Simulation summary

corundum-type gallia by revPBE (remark: doubtful: it includes the strain energy of another functional's geometry) → energy relative to the C2/m phase 34.67 meV atom⁻¹
AgSnN [P6₃mc] by PET-OMat-S (machine-learned potential) (remark: without LO-TO splitting) → highest phonon wavenumber at q = 0 (without LO–TO splitting) 434 1/cm
Sr₂AlSbO₆ [Fm3̄m], uniaxial [110] strain of +1.5% by HSE06@PBE → calculated band gap Eg 3.52 eV
body-centered cubic wolfram by DFT-PBE → C44 142.9 GPa, Poisson's ratio (Hill) 0.292, longitudinal wave velocity of the polycrystalline aggregate 5.156 km s⁻¹, polycrystalline transverse sound velocity 2.795 km s⁻¹, Debye characteristic temperature from elastic data 367.3 K; vs experiment: C44 151 GPa (bcc, single crystal, 298 K), Poisson's ratio 0.28 (bcc), longitudinal speed of sound 5410 m/s (polycrystal, drawn), transverse speed of sound 2.89 km/s (polycrystal, 295 K), Debye temperature 310 K (approximate value)